{"formula": "Ni2CuIn2", "sg": "P-3m1", "case": "(10-10) surface, 7.1 Å film", "xc": "PBEsol", "remark": "doubtful", "density of states within about 0.2 eV of the Fermi level [states/eV per atom]": 0.592}
{"formula": "Na2InGaS4", "sg": "I-4", "xc": "r²SCAN", "shear modulus (Hill average) [GPa]": 11.50, "Young's modulus (Hill average) [GPa]": 31.02, "elastic constant C11 [GPa]": 71.22, "elastic constant C12 [GPa]": 29.13, "elastic constant C13 [GPa]": 32.19, "elastic constant C33 [GPa]": 29.25}
{"formula": "NbRhNi(010) surface", "sg": "Amm2", "case": "slab thickness = 3.6 Å", "xc": "HSE06", "density of states within about 0.2 eV of the Fermi level [states/eV per atom]": 0.458}
{"formula": "Ag5Cu4", "sg": "I4/mmm", "case": "Ni dopant on a Cu site (NiCu) (8-fold site), doped with 12.5% nickel", "xc": "r2SCAN+rVV10", "density of states within about 0.4 eV of the Fermi level [states/eV per atom]": 0.320}
{"formula": "KZn4P3", "sg": "R-3m", "case": "S substituting for P (6-fold site), 1 in 12", "xc": "HSE06", "calculated widest gap near the Fermi level [eV]": 0.686, "calculated gap between filled and empty levels [eV]": 0.000}
{"formula": "CaRuO3", "sg": "Pnma", "xc": "HSEsol", "density of states within about 0.4 eV of the Fermi level [states/eV per atom]": 0.127, "spin polarisation near the Fermi level [%]": -98.82, "largest spin moment on one atom [μB]": 1.306}
{"formula": "beryllium diphosphide (BeP2)", "sg": "C2/c", "case": "Te dopant on a P site (TeP) (site 1 of 5), on 1 of 16 sublattice sites", "xc": "MACE-MPA-0 (machine-learned potential)", "substitution energy [eV]": 1.34}
{"formula": "ZrMo4(100) surface", "sg": "I4/m", "case": "slab thickness = 14.3 Å", "xc": "PBEsol", "surface energy [J/m2]": 2.81}
{"formula": "tetragonal germanium disulfide", "sg": "I-42d", "xc": "PBEsol", "lattice constant a [Å]": 5.578, "lattice constant c [Å]": 9.032, "density [g/cm³]": 3.232, "mean distance to the nearest neighbour [Å]": 2.237, "mean distance from S to its 2 nearest neighbours [Å]": 2.237, "lab value": "a = 5.48, c = 9.143 Å (diffraction); GeS2 (orthorhombic, Fdd2): density = 2.94 g/cm³ (single crystal)"}
{"formula": "Sc4Al3N7", "sg": "C2/m", "case": "Zn substituting for Al (site 1 of 2), 1 in 9", "xc": "LDA", "calculated widest gap near the Fermi level [eV]": 0.728, "calculated gap between filled and empty levels [eV]": 0.000}
{"formula": "Ti3Se4", "sg": "P6_3/m", "case": "Y dopant on a Ti site (YTi), on 1 of 12 sublattice sites", "xc": "PET-MAD-S 1.6 (machine-learned potential)", "substitution energy [eV]": -0.94}
{"formula": "NaTaN2(110) surface", "sg": "I-42d", "case": "slab thickness = 15.0 Å", "xc": "HSE06", "surface energy [J/m2]": 1.95}
{"formula": "TaWMoP3", "sg": "R3", "case": "Zr substituting for Ta, 1 in 4", "xc": "GAM", "substitution energy [eV]": 0.08}
{"formula": "PuRu(110) surface", "sg": "Pm-3m", "case": "slab thickness = 14.1 Å", "xc": "LDA", "remark": "doubtful", "density of states within about 0.2 eV of the Fermi level [states/eV per atom]": 2.810, "spin polarisation near the Fermi level [%]": 76.37, "largest spin moment on one atom [μB]": 4.751}
{"formula": "HfNb2N(100) surface", "sg": "P4/nmm", "case": "slab thickness = 9.7 Å", "xc": "mBEEF", "density of states within about 0.2 eV of the Fermi level [states/eV per atom]": 0.819}
{"formula": "CaMgTi2O6", "sg": "R3", "case": "neutral O vacancy (4-fold site), 40-atom cell, from the pure elements", "xc": "PBEsol", "formation energy [eV]": 5.75}